1. Gd5Sc3O12 [R-3]: DFT (r2SCAN) average volume per atom 14.2 A^3/atom
2. PdBi [P4/nmm], (0 0 1) face: optB86b-vdW surface energy γ 0.47 J m⁻²
3. Gd2O3 (gadolinium sesquioxide) [R-3c]: DFT (r2SCAN) G-modulus 58 GPa, elastic modulus 154 GPa [observed: Gd2O3 (C2/m): Young's modulus 157 GPa (powder, sonic resonance); Gd2O3 (monoclinic, C2/m): shear modulus 58 GPa (polycrystal, 293 K, zero porosity, read from graph)]
4. HoTe2 [Pnnm]: DFT (r2SCAN) crystal density 6.67 g cm⁻³, energy relative to competing phases 53 meV/atom
5. AlIrO4 [Cmmm]: hybrid DFT (HSE06) formation energy -1.66 eV/atom
6. AcZrO2N [Pnma]: DFT (r2SCAN) G-modulus 99 GPa, elastic modulus 251 GPa
7. Cu2MoO4 [I41/a]: r2SCAN+U computed band gap 2.00 eV
8. Mg4CrRhV6O16 [R-3m]: DFT (r2SCAN) formation energy -2.59 eV/atom
9. LaAg2Sb2 [Cmcm]: r2SCAN+rVV10 crystal density 8.09 g cm⁻³, energy relative to competing phases 39 meV/atom, atomization energy per atom 3.88 eV/atom, electronic DOS g(E_F) 0.31 per eV per atom
10. InHf3S6 [P-31m]: DFT (r2SCAN) crystal density 5.28 g cm⁻³, energy relative to competing phases 33 meV/atom, atomization energy per atom 5.53 eV/atom, electronic DOS g(E_F) 0.31 per eV per atom
11. Ta5Au4C3 [P-3m1]: DFT (r2SCAN) formation energy -0.46 eV/atom
12. K2BaGa4Si8Te24 [P222]: r2SCAN+rVV10 formation energy -0.36 eV/atom
13. CaPtSiO5 [P-1]: DFT (r2SCAN) G-modulus 56 GPa, elastic modulus 144 GPa
14. Mg3Rh2Pd2Bi [P4/nmm]: DFT (r2SCAN) magnetization M 0.00 μB per atom
15. CsLaTe2 [C2/m]: r2SCAN+rVV10 magnetization M 0.00 μB per atom
16. Ce9Cu2O20 [I4_1/a]: r2SCAN+U crystal density 6.97 g cm⁻³, energy relative to competing phases 40 meV/atom
17. SbSF [Pna21]: r2SCAN+rVV10 crystal density 4.71 g cm⁻³, energy relative to competing phases 52 meV/atom, atomization energy per atom 3.47 eV/atom
18. Ti10O19 [P-1]: DFT (r2SCAN) average volume per atom 11.3 A^3/atom
19. GaSCl [P3m1]: r2SCAN+rVV10 G-modulus 16 GPa, elastic modulus 41 GPa
20. Lu3ScO6 [R-3]: DFT (r2SCAN) G-modulus 75 GPa, elastic modulus 196 GPa
21. Nd12ScMg45 [R3m]: DFT (r2SCAN) G-modulus 22 GPa, elastic modulus 57 GPa
22. Mn2Os3Si [P-62m], (10-13) face: DFT (r2SCAN) work function Φ 4.33 eV
23. Li4NiSn4O12 [C2/m]: DFT (r2SCAN) average volume per atom 11.3 A^3/atom
24. K2Ni7O14 [R-3]: r2SCAN+U+rVV10 crystal density 3.99 g cm⁻³, energy relative to competing phases 58 meV/atom
25. SrLaAsTe [R3m]: r2SCAN+rVV10 magnetization M 0.00 μB per atom
26. Li2H4TeO6 [C2/c]: the RPA on parting layers (on PBEsol's orbitals, with r2SCAN+D4's spacing and relaxation) exfoliation energy in the random phase approximation 59.6 meV/Å^2
27. Cd4TaNb3O14 [R-3m], (21-31) face: DFT (r2SCAN) surface energy γ 1.21 J m⁻²
28. Li2PbS2 [P-3m1]: DFT (r2SCAN) formation energy -1.15 eV/atom
29. RbAlTiO4 [Pna2_1]: DFT (r2SCAN) formation energy -3.05 eV/atom
30. Rb6OCl4 [R-3c]: DFT (r2SCAN) magnetization M 0.00 μB per atom
31. K7Sc8SbSe18 [C2/m]: r2SCAN+rVV10 formation energy -1.71 eV/atom
32. Ti2WAl [Fm-3m], (3 1 0) face: DFT (r2SCAN) surface energy γ 2.53 J m⁻²